MoTi3Si2C6 [C2] by r²SCAN+D3(BJ)-ATM → atomic volume 12.1 A^3/atom
TiMo [C2/m] by LDA → atomic volume 15.2 A^3/atom
Pt2GaSb [Pmn21] by PBEsol → atomic volume 17.7 A^3/atom
Cs2O [Pnnm] by r²SCAN+D3(BJ)-ATM → atomic volume 32.1 A^3/atom [observed: Cs2O (R-3m): volume = 33.10 Å³/atom (diffraction)]
beta-Sn3N4 [P63/m] by PET-OMat-S (machine-learned potential) → atomic volume 17.1 A^3/atom
AgLiCs2Cl4 [P4mm] by PBE → atomic volume 31.3 A^3/atom
ordered Sn0.25Ge0.75 [P3m1] by PBE → atomic volume 26.9 A^3/atom
ordered Sc0.5Al0.5N [C2/m] by MACE-MPA-0+D3(BJ) (machine-learned potential) → atomic volume 9.9 A^3/atom